{"compound": "PbInFeF6", "space_group": "P3m1", "method": "PBEsol", "remark": "without LO-TO splitting", "highest zone-center phonon frequency [cm⁻¹]": 485}
{"compound": "Zn2Ge2P3Sb", "space_group": "C2", "system": "uniaxial [010] strain of -1.2%", "method": "HSE06", "remark": "without LO-TO splitting", "highest zone-center phonon frequency [cm⁻¹]": 383}
{"compound": "A-type La2O3", "system": "uniaxial [1-100] strain of -0.75%", "method": "r2SCAN", "remark": "without LO-TO splitting", "highest zone-center phonon frequency [cm⁻¹]": 442, "expt.": "unstrained La2O3 (P-3m1): highest zone-centre phonon = 408 cm⁻¹ (single crystal, Raman spectroscopy)"}
{"compound": "V2Sn", "space_group": "I4/mmm", "method": "HSE06", "remark": "without LO-TO splitting", "highest zone-center phonon frequency [cm⁻¹]": 276}
{"compound": "CaSn2", "space_group": "P-3m1", "system": "uniaxial [11-20] strain of +1.5%", "method": "optPBE-vdW", "remark": "without LO-TO splitting", "highest zone-center phonon frequency [cm⁻¹]": 150}
{"compound": "AgInSSe", "space_group": "I2_12_12_1", "method": "r2SCAN", "remark": "without LO-TO splitting", "highest zone-center phonon frequency [cm⁻¹]": 308}
{"compound": "K2RhO2F", "space_group": "P-3m1", "method": "HSE06", "remark": "without LO-TO splitting", "highest zone-center phonon frequency [cm⁻¹]": 536}
{"compound": "TiAgAl2", "space_group": "P4/mmm", "method": "PET-OMAD-S (machine-learned potential)", "remark": "without LO-TO splitting", "highest zone-center phonon frequency [cm⁻¹]": 287}
{"compound": "In5As4Sb", "space_group": "R3m", "system": "uniaxial [11-20] strain of +0.75%", "method": "PBEsol", "remark": "without LO-TO splitting", "highest zone-center phonon frequency [cm⁻¹]": 215}
{"compound": "Mg3ZnSi2O8", "space_group": "Cm", "system": "uniaxial [001] strain of +3%", "method": "MACE-MPA-0 (machine-learned potential)", "remark": "without LO-TO splitting", "highest zone-center phonon frequency [cm⁻¹]": 774}
{"compound": "TaTiN", "space_group": "P4/nmm", "method": "HSE06", "remark": "without LO-TO splitting", "highest zone-center phonon frequency [cm⁻¹]": 556}
{"compound": "alpha-cristobalite GeO2", "space_group": "P4_12_12", "system": "(100) plane strained biaxially by -1.5%", "method": "r2SCAN", "remark": "without LO-TO splitting", "highest zone-center phonon frequency [cm⁻¹]": 947, "expt.": "unstrained GeO2 (rutile-type, P42/mnm): highest zone-centre phonon = 873 cm⁻¹ (300 K, micro-Raman spectroscopy)"}
{"compound": "MgCd2PClI2", "space_group": "Pm", "method": "MACE-MPA-0 (machine-learned potential)", "remark": "without LO-TO splitting", "highest zone-center phonon frequency [cm⁻¹]": 322}
{"compound": "NbMoAgAl5", "space_group": "Pmm2", "method": "PBEsol", "remark": "without LO-TO splitting", "highest zone-center phonon frequency [cm⁻¹]": 375}
{"compound": "BaNi2Si", "space_group": "R-3m", "method": "PBEsol", "remark": "without LO-TO splitting", "highest zone-center phonon frequency [cm⁻¹]": 365}
{"compound": "B19 VPt", "space_group": "Pmma", "system": "+3% uniaxial strain along [001]", "method": "r2SCAN", "remark": "without LO-TO splitting", "highest zone-center phonon frequency [cm⁻¹]": 236}
{"compound": "Ba2Au", "space_group": "I4/mmm", "method": "HISS", "remark": "without LO-TO splitting", "highest zone-center phonon frequency [cm⁻¹]": 98}
{"compound": "NiCu3", "space_group": "Pm-3m", "system": "on the lattice of NiPt3", "method": "LDA", "remark": "without LO-TO splitting", "highest zone-center phonon frequency [cm⁻¹]": 125}
{"compound": "TaRhRuCu", "space_group": "F-43m", "method": "HSE06", "remark": "without LO-TO splitting", "highest zone-center phonon frequency [cm⁻¹]": 206}
{"compound": "KCd2AlSe4", "space_group": "I-4", "system": "under 2 GPa pressure", "method": "PBEsol", "remark": "without LO-TO splitting", "highest zone-center phonon frequency [cm⁻¹]": 349}
{"compound": "YbHgSn", "space_group": "P6_3mc", "system": "(0001) plane strained biaxially by -1%", "method": "PBEsol", "remark": "without LO-TO splitting", "highest zone-center phonon frequency [cm⁻¹]": 148}
{"compound": "Mg2ScNi3", "space_group": "P4/mmm", "method": "SG4", "remark": "without LO-TO splitting", "highest zone-center phonon frequency [cm⁻¹]": 328}
{"compound": "CoAsO4", "space_group": "C2/m", "system": "(100) plane strained biaxially by +2.4%", "method": "MACE-MPA-0+D3(BJ) (machine-learned potential)", "remark": "without LO-TO splitting", "highest zone-center phonon frequency [cm⁻¹]": 569}
{"compound": "Ge5S3Se2", "space_group": "Immm", "method": "MACE-MPA-0 (machine-learned potential)", "remark": "without LO-TO splitting", "highest zone-center phonon frequency [cm⁻¹]": 221}
{"compound": "Cu2Te", "space_group": "P4_32_12", "method": "r2SCAN", "remark": "without LO-TO splitting", "highest zone-center phonon frequency [cm⁻¹]": 217}
{"compound": "Ga3Al2P5", "space_group": "I-4m2", "method": "r2SCAN", "remark": "without LO-TO splitting", "highest zone-center phonon frequency [cm⁻¹]": 478}
{"compound": "La2LuAlO6", "space_group": "P2_1/c", "method": "MACE-MPA-0+D3(BJ) (machine-learned potential)", "remark": "without LO-TO splitting", "highest zone-center phonon frequency [cm⁻¹]": 671}
{"compound": "Ga2SbS4", "space_group": "I4/m", "system": "+1.6% biaxial strain in the (001) plane", "method": "MACE-MPA-0 (machine-learned potential)", "remark": "without LO-TO splitting", "highest zone-center phonon frequency [cm⁻¹]": 367}
{"compound": "VSn", "space_group": "R-3m", "system": "lattice fixed to that of SiSn", "method": "PBEsol", "remark": "without LO-TO splitting", "highest zone-center phonon frequency [cm⁻¹]": 541}
{"compound": "TiTaW6", "space_group": "Amm2", "method": "EAM (force field)", "remark": "without LO-TO splitting", "highest zone-center phonon frequency [cm⁻¹]": 287}
{"compound": "Nb4CSb2P", "space_group": "P-3m1", "method": "PET-OMat-S (machine-learned potential)", "remark": "without LO-TO splitting", "highest zone-center phonon frequency [cm⁻¹]": 518}
{"compound": "InVO4", "space_group": "F-43m", "method": "SevenNet-0 (machine-learned potential)", "remark": "without LO-TO splitting", "highest zone-center phonon frequency [cm⁻¹]": 940, "expt.": "InVO4 (Cmcm): highest zone-centre phonon = 918 cm⁻¹ (Raman)"}